DFT results

Compound	Space group	Case	lab value	Theory	Remark	Volume [Å³/atom]
PbTe₂Zn	R3̄m	pressurized to 3 GPa	-	PET-OMat-S (machine-learned potential)	-	27.7
ZrNbCSi	R3m	-	-	optB88-vdW	-	15.4
Ag₂CdSe₄Si	I4̄	-	-	GGA-PBEsol	-	25.0
Tl2PbSnIBr5	Pmmm	-	-	MACE-MPA-0 (machine-learned potential)	-	43.0
Cs₂GeI₆	Fm3̄m	-	-	PW91	-	44.0
GeMg₂O₆Ti	R3	pressurized to 20 GPa	-	r2SCAN meta-GGA	-	9.1
C₈PbSi₇	P3m1	under uniaxial strain of -0.75% in the [0001] direction	-	PET-MAD-S 1.6 (machine-learned potential)	-	11.2
Mg₂O₄Si	P3̄m1	pressurized to 7.5 GPa	Mg2O4Si (Pnma) at ambient pressure: volume 10.37 Å³/atom (diffraction)	GGA-PBE	-	10.2
Ge₂N₄Si	P2₁/m	pressurized to 8 GPa	-	PET-OMat-S (machine-learned potential)	-	11.5
hcp Cd	P63/mmc	-	volume 21.59 Å³/atom (diffraction)	PET-OMAD-S (machine-learned potential)	-	21.0
AgCrS₂	R3m	-	volume 17.93 Å³/atom (4 K, diffraction)	PET-OMat-S (machine-learned potential)	-	18.5
Al₂BP₃	P3m1	-	-	SCAN	-	17.5
Cu₂Se₄SnZn	I4̄2m	under uniaxial strain of -1.6% in the [100] direction	unstrained Cu2Se4SnZn (I-42m): volume 22.93 Å³/atom (diffraction)	GGA-PBE	-	23.9
HfO₄Zr	P4̄2₁m	-	-	GGA-PBEsol	-	12.5
HfTe₂	P3̄m1	-	-	DFT-LDA	-	27.4
B1 AlN	-	-	AlN (P63mc): volume 10.43 Å³/atom (diffraction)	PET-OMat-S+D3(BJ) (machine-learned potential)	-	8.2
GeSn	P6₃/mmc	-	-	GGA-PBEsol	doubtful: it relaxed to a cell whose proportions differ from the given one's by over 8%	25.0
cubic HfO2	Fm-3m	-	volume 11.15 Å³/atom (diffraction)	r2SCAN meta-GGA	-	10.6
Pt3Ni3Al2	Pmmm	-	-	EAM (force field)	-	13.4
CrO₆W	P4cc	pressurized to 2.5 GPa	-	PET-OMAD-S (machine-learned potential)	-	12.2
C₅Si₃Ta₂	R3m	-	-	r2SCAN meta-GGA	-	12.3
delafossite AlCuO₂	R3̄m	-	volume 10.04 Å³/atom (diffraction)	SevenNet-0 (machine-learned potential)	-	10.2
K2SeBr6	Fm-3m	+1% uniaxial strain along [111]	unstrained K2SeBr6 (Fm-3m): volume 30.91 Å³/atom (diffraction)	r2SCAN meta-GGA	-	32.2
α-Zr	P6₃/mmc	under uniaxial strain of -0.5% in the [0001] direction	unstrained Zr (P63/mmc): volume 23.28 Å³/atom (diffraction)	EAM (force field)	-	23.4
CrFeLuO₄	R3m	under uniaxial strain of +3.6% in the [0001] direction	-	GGA-PBE	-	12.5
ZrTiN2	P-6m2	-	-	PET-OMat-S (machine-learned potential)	-	10.9
breithauptite (NiSb)	-	-	volume 17.22 Å³/atom (diffraction)	GGA-PBEsol	-	16.8
KLuS₂	R3̄m	-	volume 24.61 Å³/atom (301 K, diffraction)	PBE+D3	-	24.4
Co₄Eu₃Si₄	Immm	-	-	PBE+U	-	17.9
Al₃C₆Zr₄	P6₃/mmc	under uniaxial strain of -1% in the [112̄0] direction	-	GGA-PBEsol	-	12.1
AsIn₂Sb	P3m1	-	-	SevenNet-0 (machine-learned potential)	-	33.0
Fe₉NiSn₂	Cmmm	-	-	MACE-MPA-0 (machine-learned potential)	-	13.2